DFT results

Within GGA-PBEsol, BeSSe4 (I-4) is found to have a volume of 21.1 Å3/atom.
TiSi2C3 (P3m1) was studied in GGA-PBEsol (remark: doubtful), where its effective mass of electrons equals 0.83 m_0.
K2BrF (P4/mmm) was studied in PET-OMAD-S (machine-learned potential) (remark: doubtful: the cell and its end members may not have kept one structure), where its energy of mixing ΔE_mix (reference states: KF and KBr, both in space group Fm-3m) equals 157.8 meV/atom.
Within GGA-PBEsol, GaAl2N3 (P3m1) (-2% (0001) biaxial strain) is found to have a lattice constant a of 3.063 Å, a cell length c of 7.718 Å, a D_calc of 4.389 g/cc, a mean distance to the closest neighbouring atom of 1.885 Å, a shortest Al–neighbor distance in the first coordination shell of 1.878 Å and a maximum first-shell Al–neighbour separation r_max of 1.892 Å.
rock-salt ScSb (Fm-3m) (at 3 GPa) was studied in GGA-PBEsol, where its volume equals 23.6 Å3/atom. When ScSb (Fm-3m) at ambient pressure is measured, the volume is 24.87 Å³/atom (diffraction).
Within GGA-PBE, TiF2 (Fm-3m) is found to have a largest local magnetic moment (spin contribution) of 1.510 Bohr magnetons.
antifluorite Na2S (Fm-3m) was studied in rVV10, where its volume equals 23.0 Å3/atom. In the lab, it shows a volume of 23.39 Å³/atom (diffraction).
Within GGA-PBEsol, OsSe2 (Pa-3) is found to have a shear modulus (VRH average) of 115.3 GPa, a modulus of elasticity (Hill average) of 285.5 GPa, an elastic modulus C11 of 385.6 GPa, an elastic modulus C12 of 79.93 GPa, an elastic modulus C44 of 95.31 GPa and a ν (Hill average) of 0.238.
Within AM05, ordered Sc0.5Al0.5N (R-3m) (-2.4% biaxial strain parallel to (0001), zero out-of-plane strain) is found to have a strain energy of 22.86 meV/atom and a mean in-plane stress σ∥ (positive = tensile) of -16.03 GPa.
Within GGA-PBEsol, AlN is found to have a lowest Γ-point phonon frequency excluding acoustic modes (imaginary reported as negative) of 234.4 1/cm, an average lattice thermal conductivity at room temperature of 312.8 W/m-K, a phonon thermal conductivity perpendicular to the c-axis at room temperature of 325.0 W/m-K, a κph ∥ c at room temperature of 288.5 W/m-K and an isotropic average of the lattice thermal conductivity tensor at room temperature in the absence of isotopic disorder of 313.2 W/m-K. In the lab, it shows a thermal conductivity of 170 W/(m K) (manufacturer's data), a thermal conductivity of 170 W/(m K) (packaging material) and a thermal conductivity of 170 W/(m K) (packaging ceramic).
LiISe3 (P63) was studied in GGA-PBEsol (remark: without LO-TO splitting), where its ω_max(Γ) equals 456 1/cm.
T2-MgAl2C2 (-3% [11-20] uniaxial strain) was studied in GW (G0W0 from PBE), where its calculated bandgap equals 2.38 eV.
Within GGA-PBEsol, L12 PtCu3 (-0.75% (111) biaxial strain) (remark: without LO-TO splitting) is found to have an ω_max(Γ) of 247 1/cm.
211 MAX phase Nb2AlC (+3.6% [0001] uniaxial strain, lateral dimensions fixed) was studied in PET-OMAD-S (machine-learned potential), where its strain energy equals 15.77 meV/atom and its tension-positive uniaxial stress equals 9.227 GPa.
Within LDA, ScTiN2 (P4/mmm) (SL with (m, n) = (1, 1)) is found to have a density of states within about 0.4 eV of the Fermi energy of 0.280 states/eV per atom.
Within GGA-PBE, rock-salt RbBr (Fm-3m) is found to have a K0 of 12 GPa. In experiments on it, the bulk modulus is 13 GPa (rocksalt, 293 K).
Within SevenNet-0 (machine-learned potential), TiN (-3.6% [110] uniaxial strain) is found to have a volume of 9.5 Å3/atom. When unstrained TiN (Fm-3m) is measured, the volume is 9.49 Å³/atom (diffraction).
hexagonal InGaO3 (P63/mmc) (+1.6% uniaxial strain along [0001]) was studied in GGA-PBEsol (remark: without LO-TO splitting), where its ω_max(Γ) equals 628 1/cm.
Within vdW-DF, zincblende CuI is found to have a K0 of 32 GPa. When it is measured, the bulk modulus is 36.6 GPa (powder, high-pressure neutron diffraction).
Within GGA-PBEsol, rock-salt SrS (Fm-3m) (-1.5% biaxial strain in the (001) plane) is found to have a D_calc of 3.837 g/cc, a mean distance to the closest neighbouring atom of 2.939 Å, a shortest Sr–neighbor distance in the first coordination shell of 2.939 Å, a maximum first-shell Sr–neighbour separation r_max of 2.998 Å and an out-of-plane strain ε⊥ for the (001) orientation of 0.462 %. Experimentally, unstrained SrS (cubic, Fm-3m) has a density of 3.7 g/cm³ (288 K).
LiCu3 (Pm-3m) was studied in r²SCAN (remark: doubtful: it includes the strain energy of another functional's geometry), where its heat of formation equals 0.00 eV/atom.
HfWRuC (P-6m2) (using the HfWAlC cell parameters) was studied in r²SCAN, where its calculated bandgap equals 0.00 eV.
c-BP (-3% [111] uniaxial strain) was studied in GGA-PBEsol, where its volume equals 11.3 Å3/atom. In experiments on unstrained BP (F-43m), the volume is 11.77 Å³/atom (diffraction).
galena (PbS) (Fm-3m) (+1.2% (001) biaxial strain) was studied in GGA-PBE, where its volume equals 27.6 Å3/atom. Measurements on unstrained PbS (Fm-3m) find a volume of 26.06 Å³/atom (250 K, diffraction).